Calculated properties

[DFT (PBE)] Mg5S3Se2 (Cm, #8), (010) surface, 8.2 Å thick film: calculated band gap = 3.03 eV
[DFT (PBEsol)] Al5P2As2Sb (Imm2, #44): volume = 23.0 Å³ per atom
[optB88-vdW] PtSb2 (P-3m1), (10-10) surface, 6.9 Å film (remark: doubtful: it includes the strain energy of another functional's geometry): surface energy = 0.78 J/m²
[DFT (PBEsol)] Sc2InGa2N5 (R3m, #160), Sn at the Ga position (SnGa) (site 2 of 2), 1 out of 8: substitution energy = 1.72 eV
[LDA (VWN)] Sc2InN3 (I4/mmm, #139), (110) surface, 4.5 Å thick film (remark: doubtful: it includes the strain energy of another functional's geometry): surface energy = 1.24 J/m²
[SCAN] α-calcium pentafluoroaluminate, Pb at the Al position (PbAl), 1 out of 4 (remark: doubtful: it includes the strain energy of another functional's geometry): substitution energy = 8.08 eV
[HSE06@PBE] B6N5P (R3, #146), O at the N position (ON) (site 2 of 3), 1 out of 20: calculated widest gap near the Fermi level = 2.966 eV, calculated gap between filled and empty levels = 1.942 eV, net spin moment of the cell = 1 μB, largest spin moment on one atom = 0.164 μB
[PBE+D3(BJ)] Sb4SeTe5 (P2/m, #10), isolated sheet, N = 3 layers: calculated smallest direct gap = 0.245 eV
[DFT (PBE)] yttrium nickel borocarbide (YNi2B2C) (I4/mmm, #139), (100) surface, 3.5 Å thick film: work function = 4.29 eV
[DFT (LDA)] Fe2SeTe (P4mm, #99), isolated sheet, N = 4 layers: calculated band gap = 0.00 eV
[DFT (r2SCAN)] ScAu2In (Fm-3m), (110) surface, 9.5 Å film: work function = 4.23 eV
[DFT (PBEsol)] indium monotelluride (InTe), Cd at the In position (CdIn) in a sheet, 1 out of 18 (remark: doubtful): work function = 5.16 eV
[r2SCAN+D3(BJ)] In2SbAs (P-4m2, #115): calculated band gap = 0.00 eV [experiment: InAs0.50Sb0.50 (alloy, zinc blende, F-43m): band gap = 0.11 eV (film, 5 K, magneto-infrared transmission)]
[DFT (PBEsol)] Rh3Co2Ru7 (P-62m, #189): density = 12.20 g/cm³, mean distance to the nearest neighbour = 2.565 Å, lattice constant a = 4.607 Å, lattice constant c = 8.398 Å, mean distance from Co to its 12 nearest neighbours = 2.596 Å, mean distance from Ru to its 12 nearest neighbours = 2.628 Å
[DFT (r2SCAN)] tantalum disulfide (TaS2), Sb at the Ta position (SbTa) in a sheet, 1 out of 12: work function = 5.31 eV
[DFT (PBEsol)] monoclinic silver carbonate, (001) surface, 4.9 Å thick film: mean distance to the nearest neighbour = 1.547 Å, distance between the film's outermost nuclei = 3.524 Å, shortest distance between two atoms = 1.270 Å
[DFT (PBEsol)] BaSrHfSnO6 (P2/m): energy of formation = -2.86 eV per atom
[DFT (LDA)] CuTe2Cl (P2_1/c, #14): calculated smallest direct gap = 0.739 eV
[PET-OMAD-S (machine-learned potential)] Pb3C2Ge (P3m1, #156), (11-20) surface, 4.0 Å thick film: surface energy = 0.65 J/m²
[hybrid DFT (HSE06)] HfSSe, neutral Se vacancy in a sheet, 36-atom cell (remark: doubtful: the k-mesh, or the interpolation on it, may be too coarse): electron affinity = 4.66 eV
[DFT (LDA)] AlRhCo2 (Pmmm, #47): density of states within about 0.2 eV of the Fermi level = 1.454 states/eV per atom, mean Fermi velocity = 2.059 10⁵ m/s, largest spin moment on one atom = 0.001 μB
[PET-OMat-S (machine-learned potential)] Ti2SnN3Br (P4/mmm, #123), (110) surface, 10.8 Å thick film: surface energy = -0.30 J/m²
[optB88-vdW] GeSiO4 (P-421m), (100) surface, 8.5 Å film: ionization potential = 8.51 eV
[hybrid DFT (HSE06)] TiP2S6 (Fdd2): calculated widest gap near the Fermi level = 2.422 eV, calculated gap between filled and empty levels = 2.422 eV
[DFT (PBE)] Cd8Te3Se5 (Cm, #8): mean distance from Te to its 4 nearest neighbours = 2.843 Å, mean distance from Se to its 4 nearest neighbours = 2.700 Å
[DFT (r2SCAN)] γ-nickel orthosilicate, Ga at the Si position (GaSi), 25% Ga-doped: calculated widest gap near the Fermi level = 1.812 eV, calculated gap between filled and empty levels = 0.000 eV
[PET-OMat-S (machine-learned potential)] CdTiPAs (R3m, #160): bulk modulus = 53 GPa
[DFT (PBE)] Zn2GeSiN4 (Pc, #7), neutral missing N atom (VN) (site 2 of 4), supercell size: 32 atoms: calculated widest gap near the Fermi level = 1.516 eV, calculated gap between filled and empty levels = 0.167 eV
[AM05] Tl3ClBr2 (P-6m2, #187), neutral H interstitial (H_i), -2.4% biaxial strain in the (0001) plane of the ordered structure, 24-atom supercell (remark: doubtful: the moment doesn't fit the electron count, so bands are partly filled on this k-mesh): net spin moment of the cell = 0.890 μB, largest spin moment on one atom = 0.145 μB
[PET-OMat-S (machine-learned potential)] WMo3Se3Te5 (Pm, #6), neutral missing Te atom (VTe) (site 3 of 5), 24-atom supercell, elemental reference states (remark: doubtful: it includes the strain energy of another functional's geometry): defect formation energy = 1.93 eV
[DFT (PBEsol)] Ge2BiSbTe5 (Cm), neutral F interstitial, 36-atom cell, from the pure elements: defect formation energy = -1.41 eV
[DFT (PBEsol)] Y2Nb2N4SeS (P-6m2), C substituting for N (3-fold site), 25% C (remark: doubtful): net spin moment of the cell = 0.344 μB, largest spin moment on one atom = 0.096 μB